First-principles data

With DFT-r2SCAN, we obtain for Cd2Hg2ZnSe5 (R3m) (+1.2% biaxial strain in the (10-10) plane) (remark: without LO-TO splitting) a highest zone-center phonon of 214 cm-1. Calculations on Co2NiSi2 (P3m1) with DFT-PBEsol (remark: without LO-TO splitting) yield a highest zone-center phonon of 470 cm-1. With DFT-HSE06, we obtain for Ni3Ti4W (P4/mmm) (remark: without LO-TO splitting) a highest zone-center phonon of 331 cm-1. With HSE12s, we obtain for MgSc2Se (R-3m) (remark: without LO-TO splitting) a highest zone-center phonon of 277 cm-1. With DFT-PBEsol, we obtain for HfMo3N6Nb2 (P312) (remark: without LO-TO splitting) a highest zone-center phonon of 599 cm-1. Calculations on AgCuSc2Se4 (Cm) (at 6 GPa) with DFT-PBEsol (remark: without LO-TO splitting) yield a highest zone-center phonon of 293 cm-1. Calculations on Li4RaSb2 (R-3m) (+1% biaxial strain in the (0001) plane) with DFT-r2SCAN (remark: without LO-TO splitting) yield a highest zone-center phonon of 344 cm-1. Calculations on Co2GeZn2 (P-3m1) with DFT-PBEsol (remark: without LO-TO splitting) yield a highest zone-center phonon of 296 cm-1. With PET-OMat-S (machine-learned potential), we obtain for Au3Nb (Pmmn) (remark: without LO-TO splitting) a highest zone-center phonon of 173 cm-1. With DFT-r2SCAN, we obtain for CuAl2-type FeGe2 (+2.4% biaxial strain in the (110) plane, other dimensions held) (remark: without LO-TO splitting) a highest zone-center phonon of 264 cm-1. With DFT-PBEsol, we obtain for wurtz-stannite Ag2CdS4Si (+1.2% shear strain between [010] and [100]) (remark: without LO-TO splitting) a highest zone-center phonon of 513 cm-1. With HISS, we obtain for Al3As2BN2 (P3m1) (remark: without LO-TO splitting) a highest zone-center phonon of 860 cm-1. With DFT-r2SCAN, we obtain for CMo2 (P-3m1) (remark: without LO-TO splitting) a highest zone-center phonon of 599 cm-1. Calculations on SSeTe4Zn6 (I222) (-1.6% biaxial strain in the (010) plane) with PET-OMat-S+D3(BJ) (machine-learned potential) (remark: without LO-TO splitting) yield a highest zone-center phonon of 281 cm-1. Calculations on CS2 (Cmce) (at 3 GPa) with HSE06+D3 (remark: without LO-TO splitting) yield a highest zone-center phonon of 1600 cm-1. Experimentally, CS2 (Cmce) at ambient pressure has a highest zone-centre phonon of 1530 cm⁻¹ (ATR infrared). With HISS, we obtain for YPd2Ga (Fm-3m) (remark: without LO-TO splitting) a highest zone-center phonon of 185 cm-1. Calculations on AgAlSe2 (P-4m2) (-1.5% biaxial strain in the (001) plane) with DFT-r2SCAN (remark: without LO-TO splitting) yield a highest zone-center phonon of 408 cm-1. With DFT-r2SCAN, we obtain for CsKH2Cl4 (I422) (remark: without LO-TO splitting) a highest zone-center phonon of 870 cm-1. With DFT-HSE06, we obtain for Ta5Mo (P4/mmm) (remark: without LO-TO splitting) a highest zone-center phonon of 210 cm-1. With DFT-HSE06, we obtain for Ge2La2Se (R-3m) (on the lattice of La2Ge2Te) (remark: without LO-TO splitting) a highest zone-center phonon of 160 cm-1. With HSE12s+SOC, we obtain for Cu2SrTe2 (I4/mmm) (+2.4% uniaxial strain along [100]) (remark: without LO-TO splitting) a highest zone-center phonon of 135 cm-1. Calculations on Co3IrGeSi3 (R3) with PET-OMat-S (machine-learned potential) (remark: without LO-TO splitting) yield a highest zone-center phonon of 393 cm-1. With DFT-r2SCAN, we obtain for PbGe8Si3 (P3m1) (remark: without LO-TO splitting) a highest zone-center phonon of 390 cm-1. Calculations on ZrV2N (P4/nmm) with PET-OMAD-S (machine-learned potential) (remark: without LO-TO splitting) yield a highest zone-center phonon of 548 cm-1.